Computed values

* LaCuS2 in R-3m: PET-MAD-S 1.6 (machine-learned potential) volume per atom 29.6 Å^3/atom [experiment: LaCuS2 (P21/c): volume = 20.86 Å³/atom (diffraction)]
* CdHg2In3Sb3S3 in Cm: AM05 mixing enthalpy with respect to R3m CdInSbS and R3m HgInSbS -1.335 meV atom⁻¹
* Ni3PtAl4 in Pmmm, on the lattice of Ru3PtAl4: DFT (r2SCAN) mean nearest-neighbour distance 2.558 Å, average Ni-site bond length (first coordination sphere) 2.719 Å
* Cd2Zn3SSe4 in #160: MACE-MPA-0 (machine-learned potential) E_form -0.68 eV/atom
* B8P3As4Sb in Pm: DFT-PBEsol (remark: doubtful) static dielectric constant ε0 10.2
* BaSrPdSi in #160: hybrid DFT (HSE06) calculated band gap 0.00 eV
* Cu4ZrS4 in I-42m, -0.8% biaxial strain in the (110) plane: DFT (r2SCAN) a-axis length 5.540 Å, lattice parameter c 10.66 Å, density 4.810 g cm⁻³, mean nearest-neighbour distance 2.310 Å, shortest Zr–neighbor distance in the first coordination shell 2.395 Å, maximum first-shell Zr–neighbour separation r_max 2.404 Å
* rhombohedral barium titanate in #160: DFT (LDA) calculated band gap 2.25 eV [experiment: BaTiO3 (tetragonal perovskite): band gap = 3.2 eV (approximate value)]
* Mg5HgS2Te4 in #156: DFT-PBEsol volume per atom 29.6 Å^3/atom
* ZnAlAsSe in #160, ε_biax = -1% in the (0001) plane: DFT (r2SCAN) volume per atom 22.4 Å^3/atom
* AuPS2 in Cm, +1.6% uniaxial strain along [001]: PBEsol+D3(BJ) volume per atom 20.0 Å^3/atom
* Sr4BaTe5 in I4/mmm: rSCAN (remark: doubtful: it includes the strain energy of another functional's geometry) E_form -2.02 eV/atom
* cadmium oxide (CdO) in #62, using the HgO cell parameters: r2SCAN+D3(BJ) mean nearest-neighbour distance 2.119 Å, mean distance between the cadmium site and the 2 closest atoms 2.129 Å
* In2Ga2As3Sb in P3m1, +1% biaxial strain in the (0001) plane, other dimensions held: DFT (r2SCAN) strain energy 2.249 meV atom⁻¹, average in-plane stress (σxx + σyy)/2 (tensile > 0) 1.292 GPa
* MgHfPtZn in #216, under 15 GPa pressure: DFT-PBEsol (remark: without LO-TO splitting) maximum zone-center phonon frequency (no LO-TO splitting) 316 cm⁻¹
* PtSi2 in Pnnm: DFT (LDA) E_form -0.48 eV/atom